Simulation summary

formula  space group  case  method  remark  result  observed
triclinic C16H11BrO  P1  -  TM  -  hole mass (harmonic mean over directions) 2.689 m_e  -
monoclinic C4H4N8  P21/c  -  r2SCAN+D4  doubtful  hole mass (harmonic mean over directions) 3.144 m_e  -
rhombohedral lutetium sesquiselenide  R-3  at the lattice parameters of Sc2Se3  r2SCAN  -  hole mass (harmonic mean over directions) 0.339 m_e  -
monoclinic Ti3Si2GeN8  Cm  at p = 10 GPa  SCAN+rVV10  doubtful  hole mass (harmonic mean over directions) 0.786 m_e  -
rhombohedral FeGa2BiO6  R3  -  r2SCAN+rVV10  not the ground state  hole mass (harmonic mean over directions) 1.929 m_e; largest spin moment on one atom 4.040 μB  -
orthorhombic NbNaS3  Amm2  -  r2SCAN  -  hole mass (harmonic mean over directions) 0.587 m_e  -
rhombohedral Sc2S2Se  R-3m  -  rev-vdW-DF2  -  hole mass (harmonic mean over directions) 0.379 m_e; shear modulus (Hill average) 21.73 GPa; Young's modulus (Hill average) 54.62 GPa; elastic constant C11 111.6 GPa; elastic constant C12 29.15 GPa  -
CsRbAgAs  P21/m  on the lattice of CsRbAgSb  rSCAN  doubtful  hole mass (harmonic mean over directions) 2.108 m_e  -
CsLi2Cl3  P-4m2  -  r2SCAN+SOC  doubtful  hole mass (harmonic mean over directions) 2.076 m_e  -
triclinic C3H3N7S3  P-1  at p = 4.5 GPa  r2SCAN+D3(BJ)  -  hole mass (harmonic mean over directions) 1.800 m_e  -
rhombohedral TiZnCl6  R-3  -  MS-B86bl  -  hole mass (harmonic mean over directions) 1.274 m_e  -
monoclinic Al2SeSCl2  Pm  uniaxial strain ∥ [010]: +2.4%, transverse dimensions constant  r2SCAN+D4  -  hole mass (harmonic mean over directions) 1.574 m_e; median energy of the optical transitions 8.045 eV  -
tetragonal beryllium monoxide  P42/mnm  +3% equibiaxial strain in (100)  mBEEF  -  hole mass (harmonic mean over directions) 1.491 m_e; median energy of the optical transitions 15.07 eV; energy relative to the unstrained cell 16.96 meV/atom; mean in-plane stress, positive in tension 12.70 GPa  -
Cu2CdTiSeS3  P1  -  r2SCAN  -  hole mass (harmonic mean over directions) 0.998 m_e  -
orthorhombic Al3InP4  Amm2  -  PBEsol+D3  -  hole mass (harmonic mean over directions) 0.295 m_e  -
tetragonal Hg2GeTe4  I-4  -  PBEsol  doubtful: the gap is so narrow that the bands may be inverted  hole mass (harmonic mean over directions) 0.082 m_e  hole mass = 0.21 m_e (polycrystal, 323 K, density-of-states mass from Seebeck and Hall data)
triclinic C8H26Al2N4  P-1  -  mBEEF  -  hole mass (harmonic mean over directions) 3.202 m_e  -
triclinic C8H6N2O2S4  P-1  -  r2SCAN+rVV10  -  hole mass (harmonic mean over directions) 0.939 m_e  -
triclinic Ga2TeSe2  P1  -2.4% equibiaxial strain in (001)  GLLB-SC  -  hole mass (harmonic mean over directions) 0.331 m_e  -
trigonal BaSbAsO6  P312  -  HSE06  doubtful  hole mass (harmonic mean over directions) 2.817 m_e  -
triclinic arsenious sulfide  P-1  +0.5% uniaxial strain parallel to [010]  r2SCAN+D3(BJ)  -  hole mass (harmonic mean over directions) 1.352 m_e; energy relative to the unstrained cell 0.054 meV/atom; uniaxial stress, positive in tension 0.134 GPa  -
hexagonal tin monocarbide  P63mc  uniaxial strain ∥ [11-20]: +1.6%, transverse dimensions constant  PBEsol  -  hole mass (harmonic mean over directions) 0.206 m_e; energy relative to the unstrained cell 2.992 meV/atom; uniaxial stress, positive in tension 4.103 GPa  -
chalcopyrite CdSiAs2  I-42d  -  TASK  -  hole mass (harmonic mean over directions) 0.212 m_e  -
rhombohedral CaAlBSnO6  R3  -  PBEsol  doubtful  hole mass (harmonic mean over directions) 1.680 m_e  -